Simulation summary

compound  space group  system  functional  volume [Å^3/atom]  observed
NaN3  R-3m  at 2.5 GPa  DFT-LDA  12.4  -
NaCl-type MgSe  -  +1.5% uniaxial strain along [110]  DFT (PBEsol)  20.4  -
CO2 phase V  -  -  DFT (PBEsol)  7.6  CO2 (Pa-3): volume = 14.82 Å³/atom (150 K, diffraction)
CaBa3  #221  -  DFT-LDA  49.3  -
BeRh  #221  -  DFT (PBEsol)  10.4  -
vacancy-ordered double perovskite Cs2SnCl6  -  -1% biaxial strain in the (001) plane  AM05  33.5  unstrained Cs2SnCl6 (Fm-3m): volume = 30.77 Å³/atom (diffraction)
TiGe  #194  -  PET-OMAD-S (machine-learned potential)  20.9  -
BN  F-43m  -2% uniaxial strain along [110]  DFT (r2SCAN)  5.8  unstrained BN (F-43m): volume = 5.91 Å³/atom (diffraction)